Computed values

monoclinic Zn₆S₂Se₃Te (Cm) (uniaxial [010] strain of -3.6%) was studied in PBE+D3(BJ) (remark: doubtful), where its harmonic average of the effective mass of holes over crystal directions equals 0.455 m₀.
Within DFT (r2SCAN), an ultrathin sheet of titanium zirconium selenide Ti₂ZrSe₆ is found to have a work function of 5.39 eV.
Within LDA+U, tetragonal copper tin oxide CuSnO₂ (P4mm) is found to have an electronic density of states near the Fermi level (within about 0.2 eV) of 0.420 states/eV per atom and an average Fermi velocity of 3.331 10⁵ m/s.
Measurements on Ti3Ga (P63/mmc) find a volume of 16.54 Å³/atom (diffraction). Within DFT-PBEsol, alpha2-Ti₃Ga is found to have a mean atomic volume of 15.7 Å3/atom.
In the lab, BiTaO4 (phase not stated) shows a band gap of 2.7 eV. Within PBE+rVV10L, orthorhombic bismuth tantalum oxide BiTaO₄ (Cmmm) is found to have a calculated bandgap energy of 1.73 eV.
Within DFT (r2SCAN), In2PAs (P-4m2) is found to have an enthalpy of formation of -0.38 eV/atom.
Within DFT-PBEsol, monoclinic ordered In₀.₇₅Ga₀.₂₅N (Pm) ([001], [010] shear strain component = +3%) is found to have a mean nearest-neighbour (NN) spacing of 2.048 angstrom, a distance from nitrogen to the closest atom in its first coordination shell of 1.946 angstrom and a first-shell N bond distance (max.) of 2.200 angstrom.
Within DFT-PBE, tetragonal manganese iron germanide MnFeGe₄ (I422) is found to have a net spin moment of 0.41 μ_B/atom.
trigonal InFeSeTe (P3m1) was studied in DFT (LDA), where its electronic density of states near the Fermi level (within about 0.2 eV) equals 0.796 states/eV per atom, its spin polarization near EF equals -45.38 % and its maximum site-projected spin moment equals 2.227 μB.
In the lab, Bi2SeTe2 (R-3m) shows a formation enthalpy of -112 kJ/mol. Within r2SCAN+D3(BJ), rhombohedral Bi₂SeTe₂ (R3̄m) (remark: doubtful: it includes the strain energy of another functional's geometry) is found to have an enthalpy of formation of -0.33 eV/atom.
hexagonal niobium tungsten molybdenum sulfide NbW₂MoS₈ (P6̄m2) was studied in PBE+D3(BJ), where its enthalpy of formation equals -1.01 eV/atom.
In experiments on unstrained ScN (Fm-3m), the density is 4.2 g/cm³. Within DFT-PBE, cubic ScN ((001) in-plane biaxial strain of +2.4%) is found to have a ρ_calc of 4.132 g/cm³, a mean nearest-neighbour (NN) spacing of 2.226 angstrom, a distance from scandium to the closest atom in its first coordination shell of 2.226 angstrom, a first-shell Sc bond distance (max.) of 2.307 angstrom and an εzz (z normal to the (001) plane) of -1.208 %.
Within DFT-PBE, C15 ScIr₂ (Fd3̄m) ((110) in-plane biaxial strain of -0.8%) is found to have a ρ_calc of 14.18 g/cm³, a mean nearest-neighbour (NN) spacing of 2.748 angstrom, a distance from iridium to the closest atom in its first coordination shell of 2.597 angstrom, a first-shell Ir bond distance (max.) of 2.635 angstrom and an εzz (z normal to the (110) plane) of 0.628 %.
Fe3GaC (Pm-3m) was studied in DFT-PBE, where its net spin moment equals 0.63 μ_B/atom.
cubic ordered Sn₀.₇₅Si₀.₂₅C (P4̄3m) ((001) in-plane biaxial strain of +1%) was studied in HSE06@PBE, where its calculated bandgap energy equals 2.25 eV.
orthorhombic ordered W₀.₇₅Mo₀.₂₅Si₂ (Cmmm) ((100) in-plane biaxial strain of +0.5%) was studied in DFT (r2SCAN), where its unit-cell parameter a equals 4.532 angstrom, its unit-cell edge length b equals 7.847 angstrom, its length of lattice vector c equals 9.130 angstrom, its ρ_calc equals 8.919 g/cm³, its mean nearest-neighbour (NN) spacing equals 2.595 angstrom and its distance from tungsten to the closest atom in its first coordination shell equals 2.610 angstrom.
monoclinic Zn₃Bi₂S₂Cl₈ (C2/m) ((001) in-plane biaxial strain of -1%) was studied in PBE+D3(BJ), where its first-shell Bi bond distance (max.) equals 3.063 angstrom and its εzz (z normal to the (001) plane) equals 0.902 %.
Within GFN1-xTB (tight binding), orthorhombic ordered W₀.₂₅Mo₀.₇₅S₂ (Imm2) is found to have a conduction-band effective mass of 0.84 m₀.
rhombohedral PbCdSeTe (R3m) (uniaxial [0001] strain of +1.6%) was studied in DFT (r2SCAN) (remark: doubtful), where its first-shell Se bond distance (max.) equals 3.140 angstrom.
trigonal Al₃N₂P (P3m1) was studied in MACE-MPA-0 (machine-learned potential), where its mean atomic volume equals 13.5 Å3/atom.
MgI2 (R-3m) (+3% biaxial strain in the (0001) plane, other dimensions held) was studied in PBEsol+D3(BJ), where its minimum optical phonon frequency ω_min at the Γ point (imaginary modes negative) equals 67.10 cm^-1.
Within DFT-PBEsol, rhombohedral ordered LiTa₀.₅Nb₀.₅O₃ (R3) (+2% biaxial strain in (0001), no Poisson relaxation) is found to have a conduction-band effective mass of 1.21 m₀.
In experiments on Ta (Im-3m), the volume is 18.06 Å³/atom (diffraction). Within MS2, bcc Ta is found to have a mean atomic volume of 17.6 Å3/atom.
Within r2SCAN+rVV10, orthorhombic S (Pbam) (uniaxial [001] strain of -1%) is found to have an electronic density of states near the Fermi level (within about 0.2 eV) of 0.449 states/eV per atom and an average Fermi velocity of 7.959 10⁵ m/s.